PET-MAD-S 1.6+D3(BJ) (machine-learned potential) predicts that rhombohedral PbCaF4 (R-3m) has a bulk modulus B of 79 GPa.
PET-MAD-S 1.6 (machine-learned potential) gives orthorhombic NbWO4 (Cmmm) a bulk modulus B of 254 GPa.
SevenNet-0 (machine-learned potential) gives orthorhombic Mn5FeSi2 (Amm2) (remark: doubtful: it relaxed to a cell whose proportions differ from the given one's by over 8%) a bulk modulus B of 193 GPa.
PET-OMAD-S (machine-learned potential) gives trigonal Zn6S3SeTe2 (P3m1) a bulk modulus B of 61 GPa.
PBE+D3(BJ) gives monoclinic ZrSSe (P2/m) a bulk modulus B of 38 GPa.
PET-OMat-S (machine-learned potential) predicts that orthorhombic ordered Ta0.5Nb0.5Bi (Imm2) has a bulk modulus B of 110 GPa.
PET-OMat-S (machine-learned potential) gives monoclinic Ni3AuCu2Sn2 (Pm) a bulk modulus B of 135 GPa.
MACE-MPA-0 (machine-learned potential) gives orthorhombic InTe (Pnnm) a bulk modulus B of 19 GPa. Measurements on InTe (I4/mcm) find a bulk modulus of 28.7 GPa (high-pressure diffraction).
PBE+D3(BJ) gives trigonal PtTe2 (P-3m1) a bulk modulus B of 73 GPa.
Stillinger-Weber (force field) predicts that CdZnSe2 (I-42d) has a bulk modulus B of 60 GPa.
r2SCAN meta-GGA predicts that Au (Fm-3m) has a bulk modulus B of 155 GPa. Experimentally, Au (Fm-3m) has a bulk modulus of 166 GPa (fcc).
SevenNet-l3i5+D3(BJ) (machine-learned potential) predicts that monoclinic Mg2LaTaO6 (C2/m) has a bulk modulus B of 125 GPa.
r2SCAN+rVV10 gives γ′-WCo3 a bulk modulus B of 303 GPa.
SevenNet-l3i5 (machine-learned potential) gives orthorhombic PdNi2 (Immm) a bulk modulus B of 178 GPa.
rev-vdW-DF2 gives fcc Sn a bulk modulus B of 43 GPa. Experiment gives Sn (I41/amd) a bulk modulus of 58.2 GPa (cast).
DFT-LDA gives hexagonal Na6SbBi (P-6m2) a bulk modulus B of 20 GPa.
PET-MAD-S 1.6 (machine-learned potential) predicts that monoclinic Ga5AlN6 (Cm) has a bulk modulus B of 192 GPa.
PET-OMat-S (machine-learned potential) gives Ba2TiTaO6 (P4/mmm) a bulk modulus B of 158 GPa.
MS2 gives hexagonal LiGaC (P63/mmc) a bulk modulus B of 80 GPa.
PET-MAD-S 1.6 (machine-learned potential) gives trigonal CdSnSeTe (P3m1) a bulk modulus B of 32 GPa.
SevenNet-0 (machine-learned potential) predicts that tetragonal CuSbTe2 (P-4m2) has a bulk modulus B of 42 GPa.
MACE-MPA-0 (machine-learned potential) predicts that trigonal TiCo2Al3 (P-3m1) has a bulk modulus B of 108 GPa.
DFT-LDA predicts that rhombohedral HgZnSTe (R3m) has a bulk modulus B of 73 GPa.
PET-MAD-S 1.6 (machine-learned potential) gives In5GaSb3As3 (Cm) a bulk modulus B of 49 GPa.
DFT (PBEsol) gives tetragonal Ba2SnZrO6 (P4/mmm) a bulk modulus B of 158 GPa.
MACE-MPA-0 (machine-learned potential) gives PdNi3 (Cmmm) a bulk modulus B of 197 GPa.
MACE-MPA-0 (machine-learned potential) gives tetragonal BaSnHf2O6 (P4/mmm) a bulk modulus B of 167 GPa.
MACE-MPA-0 (machine-learned potential) predicts that Mg2TiGeO6 (R3) has a bulk modulus B of 158 GPa.
DFT (PBEsol) predicts that Pd2LiBi (Fm-3m) has a bulk modulus B of 101 GPa.
PET-OMAD-S (machine-learned potential) gives monoclinic PbSi5Ge6 (C2) a bulk modulus B of 68 GPa.
r2SCAN meta-GGA predicts that cubic Cu2Se (Pn-3m) has a bulk modulus B of 58 GPa.
DFT (PBE) predicts that Co (Fm-3m) has a bulk modulus B of 214 GPa. In the lab, it shows a bulk modulus of 182 GPa (300 K).